First-principles data

[MS-PBEl] BiTiO3 (space group #194): density of states within about 0.2 eV of the Fermi level = 0.491 states/eV per atom
[rSCAN] Pt5Ag (space group #123), (100) in-plane biaxial strain of +1.6%, no out-of-plane cell relaxation: density of states within about 0.2 eV of the Fermi level = 1.389 states/eV per atom
[r²SCAN] L12 TiAl3 (space group #221), -2% axial strain in the [110] direction: density of states within about 0.2 eV of the Fermi level = 0.545 states/eV per atom, mean Fermi velocity = 5.385 10⁵ m/s, energy relative to the unstrained cell = 4.301 meV/atom, uniaxial stress, positive in tension = -4.544 GPa
[BEEF-vdW] MnPtRh2 (space group #123), at p = 2.5 GPa: density of states within about 0.2 eV of the Fermi level = 1.363 states/eV per atom, mean Fermi velocity = 3.018 10⁵ m/s, spin polarisation near the Fermi level = 41.83 %, largest spin moment on one atom = 3.458 μB
[SCAN+rVV10] Ba2AlPbS6 (space group P4/mmm): density of states within about 0.2 eV of the Fermi level = 0.654 states/eV per atom
[WC] Ir7Sn (space group #225): density of states within about 0.2 eV of the Fermi level = 0.815 states/eV per atom
[LDA (VWN)] Fe3Co4Sn (space group #123): density of states within about 0.2 eV of the Fermi level = 1.031 states/eV per atom, spin polarisation near the Fermi level = -62.78 %, largest spin moment on one atom = 2.734 μB
[r²SCAN] beta-USi2 (space group P6/mmm), +1% biaxial strain in the (10-10) plane: density of states within about 0.2 eV of the Fermi level = 1.201 states/eV per atom, mean Fermi velocity = 2.080 10⁵ m/s, spin polarisation near the Fermi level = 57.43 %, largest spin moment on one atom = 2.005 μB, energy relative to the unstrained cell = 1.952 meV/atom, mean in-plane stress, positive in tension = -0.345 GPa
[GGA-PBEsol] Sr2CoWO6 (space group #225), -0.8% isotropic strain within the (001) plane: density of states within about 0.2 eV of the Fermi level = 0.431 states/eV per atom, spin polarisation near the Fermi level = -92.28 %, largest spin moment on one atom = 2.588 μB, energy relative to the unstrained cell = 1.369 meV/atom, mean in-plane stress, positive in tension = -2.156 GPa [expt.: unstrained Sr2CoWO6 (P21/c): ordered moment 2.35 μB (powder, for Co, 4 K, neutron diffraction)]
[r2SCAN+D3(BJ)] VSeS (space group #166) (remark: doubtful: a missing or small moment may come from starting with too little spin, or none): density of states within about 0.2 eV of the Fermi level = 0.795 states/eV per atom
[rev-vdW-DF2] AuGaSSe (space group P3m1), on the lattice of InGaSSe: density of states within about 0.2 eV of the Fermi level = 0.714 states/eV per atom, mean Fermi velocity = 3.967 10⁵ m/s, elastic constant C11 = 14.14 GPa, elastic constant C12 = -6.87 GPa, elastic constant C13 = -6.27 GPa, elastic constant C33 = -3.35 GPa
[TPSS] LuB2C2 (space group #127): density of states within about 0.2 eV of the Fermi level = 0.158 states/eV per atom
[r²SCAN] LiCu3 (space group Pm-3m) (remark: doubtful: the k-mesh, or the interpolation on it, may be too coarse): density of states within about 0.2 eV of the Fermi level = 0.331 states/eV per atom, mean Fermi velocity = 7.787 10⁵ m/s
[DFT-LDA] Ga (space group #166): density of states within about 0.2 eV of the Fermi level = 0.433 states/eV per atom
[r²SCAN] Ta4RhSn (space group #97): density of states within about 0.2 eV of the Fermi level = 0.794 states/eV per atom, shear modulus (Hill average) = 21.60 GPa, Young's modulus (Hill average) = 62.63 GPa, elastic constant C11 = 257.2 GPa, elastic constant C12 = 218.0 GPa, elastic constant C13 = 147.1 GPa
[PBEsol+SOC] VAu (space group Pm-3m) (remark: doubtful): density of states within about 0.2 eV of the Fermi level = 0.981 states/eV per atom
[HSE] Y3Au2Ag3 (space group #189), +3% axial strain in the [11-20] direction: density of states within about 0.2 eV of the Fermi level = 0.384 states/eV per atom
[r²SCAN] Ir3Ge (space group #221): density of states within about 0.2 eV of the Fermi level = 1.076 states/eV per atom, mean Fermi velocity = 2.627 10⁵ m/s, shear modulus (Hill average) = 122.5 GPa, Young's modulus (Hill average) = 323.4 GPa, elastic constant C11 = 411.7 GPa, elastic constant C12 = 243.5 GPa
[HSE12s] Ru2Co3Pd2 (space group C2/m), on the lattice of Fe2Co3Pd2: density of states within about 0.2 eV of the Fermi level = 0.399 states/eV per atom, spin polarisation near the Fermi level = -5.42 %, largest spin moment on one atom = 2.495 μB
[r2SCAN+SOC] ScNiNS (space group #123): density of states within about 0.2 eV of the Fermi level = 0.368 states/eV per atom
[HSE] CaScSb2 (space group #139): density of states within about 0.2 eV of the Fermi level = 0.581 states/eV per atom
[HSE] W2CoPtNi2 (space group P4mm): density of states within about 0.2 eV of the Fermi level = 0.422 states/eV per atom, spin polarisation near the Fermi level = -4.72 %, largest spin moment on one atom = 1.976 μB
[N12-SX] V4InAlC2 (space group P-6m2): density of states within about 0.2 eV of the Fermi level = 0.438 states/eV per atom
[r²SCAN] MgTiCdGa (space group #47): density of states within about 0.2 eV of the Fermi level = 0.448 states/eV per atom, mean Fermi velocity = 4.479 10⁵ m/s, shear modulus (Hill average) = 53.26 GPa, Young's modulus (Hill average) = 132.7 GPa, Poisson's ratio (Hill average) = 0.245, longitudinal speed of sound in a polycrystal = 5.152 km/s
[HSE] CsInCuSe2 (space group #67): density of states within about 0.2 eV of the Fermi level = 0.444 states/eV per atom
[v2-sregTM] ZnInGeAs3 (space group #8), +3% isotropic strain within the (001) plane: density of states within about 0.2 eV of the Fermi level = 0.034 states/eV per atom
[DFT-LDA] Mo3Re5 (space group #123): density of states within about 0.2 eV of the Fermi level = 0.877 states/eV per atom
[MS2] ZrHfCu (space group #129): density of states within about 0.2 eV of the Fermi level = 0.574 states/eV per atom
[r²SCAN] LaLuAsBi (space group #160): density of states within about 0.2 eV of the Fermi level = 0.123 states/eV per atom
[r²SCAN] InGeP (space group #186), same cell size and shape as NaGeP: density of states within about 0.2 eV of the Fermi level = 0.366 states/eV per atom
[N12] LaGe4C4 (space group P-6m2): density of states within about 0.2 eV of the Fermi level = 0.393 states/eV per atom
[OFR2] Ir5CoAl4 (space group #123), at p = 20 GPa: density of states within about 0.2 eV of the Fermi level = 0.396 states/eV per atom, spin polarisation near the Fermi level = -48.64 %, largest spin moment on one atom = 1.916 μB